Calculated properties

Calculations on Si3P5H7 (space group P1) with HSE yield a computed band gap of 3.7 eV.

With HSE, we obtain for 3R-MoS2 (space group R3m) a computed band gap of 1.4 eV.

Calculations on alpha-PbSnF$_{4}$ with HSE yield a computed band gap of 4.2 eV. Experiment gives PbSnF4 (fluorite, Fm-3m) a band gap of 3.5 eV (quenched to room temperature).

Calculations on SrEuSiO$_{4}$ (space group Cmcm) with r²SCAN yield a computed band gap of 0.7 eV.

Calculations on LiZnPS$_{4}$ (space group I$\bar{4}$) with r²SCANh yield a computed band gap of 3.8 eV. As measured, it has a band gap of 3.38 eV (powder, optical gap).

With HSEsol, we obtain for rhombohedral Ba$_{2}$BiTaO$_{6}$ a computed band gap of 3.5 eV. Experimentally, Ba2BiTaO6 (R-3) has a band gap of 3.2 eV (film, 40 nm, optical absorption).

Calculations on LiFe$_{2}$F$_{6}$ (space group P2) with r²SCAN+U yield a computed band gap of 0.7 eV.

Calculations on LiCu$_{3}$VTe$_{4}$ (space group P$\bar{4}$3m) with r²SCAN yield a computed band gap of 0.0 eV.

Calculations on Te$_{2}$SO$_{7}$ (space group Pmn2$_{1}$) with HSE yield a computed band gap of 5.0 eV.

With HSE, we obtain for ordered RbI$_{0.75}$Br$_{0.25}$ (space group Cmmm) a computed band gap of 4.9 eV.

Calculations on Li$_{6}$PdBr$_{6}$Cl$_{2}$ (space group I4/mmm) with r²SCAN yield a computed band gap of 0.8 eV.

With HSE, we obtain for Cu$_{2}$BeS$_{2}$ (space group I$\bar{4}$2d) a computed band gap of 2.2 eV.

Calculations on tetragonal YSF with GW (G₀W₀@r²SCAN) yield a computed band gap of 3.0 eV.

Calculations on Cs$_{2}$BaEuCl$_{6}$ (space group Fm$\bar{3}$m) with HSE yield a computed band gap of 2.7 eV.

Calculations on NbBr4F (space group I-4) (start: r²SCAN) with GW (G₀W₀@r²SCAN) yield a computed band gap of 3.6 eV.

Calculations on Cs$_{2}$Pd$_{3}$Se$_{4}$ (space group Fmmm) with HSE yield a computed band gap of 1.8 eV.

Calculations on MnAsO$_{4}$·H$_{2}$O (space group C2/c) with r²SCAN+U+rVV10 yield a computed band gap of 2.2 eV.

Calculations on Mg3Rh (space group C2/m) with r²SCAN yield a computed band gap of 0.0 eV.

Calculations on CaLaCuSe2S (space group Cmcm) with HSE yield a computed band gap of 1.6 eV.

With HSE, we obtain for NaInS2 (space group P2) a computed band gap of 0.8 eV. Measurements on NaInS2 (R-3m) find a band gap of 2.3 eV.

With HSE, we obtain for corundum-type Tm$_{2}$S$_{3}$ (remark: 4f levels left out) a computed band gap of 3.5 eV. Experimentally, Tm2S3 (cubic) has a band gap of 2.43 eV.

Calculations on Li$_{3}$MnO$_{2}$F$_{2}$ (space group Cmmm) with r²SCAN+U yield a computed band gap of 3.2 eV.

Calculations on AgMn$_{2}$InTe$_{4}$ (space group I$\bar{4}$2m) with HSE yield a computed band gap of 2.1 eV.

Calculations on Sr2(HSO4)2(SO4) (space group C2/c) with DD-r²SCANH with spin-orbit coupling yield a computed band gap of 10.3 eV.

Calculations on Cs$_{2}$NaYCl$_{6}$ (space group Fm$\bar{3}$m) with an optimally tuned hybrid with spin-orbit coupling yield a computed band gap of 8.9 eV.

With r²SCAN, we obtain for TlZnVO4 (space group R3) a computed band gap of 3.6 eV.

Calculations on Tl2BaSnTe4 (space group I-42m) with HSE yield a computed band gap of 0.8 eV.

Calculations on SnP2SeS5 (space group P1) with HSE06+D3 yield a computed band gap of 2.0 eV.

Calculations on Rb2NaGdF6 (space group Fm-3m) with GGA-PBE yield a computed band gap of 4.5 eV.

Calculations on K2Se3 (space group Cmc21) with GW (G₀W₀@r²SCAN) yield a computed band gap of 2.0 eV.

With HSE, we obtain for LaAsTe (space group P21/m) a computed band gap of 0.3 eV.

With r²SCAN, we obtain for YAgSi (space group P-62m) a computed band gap of 0.0 eV.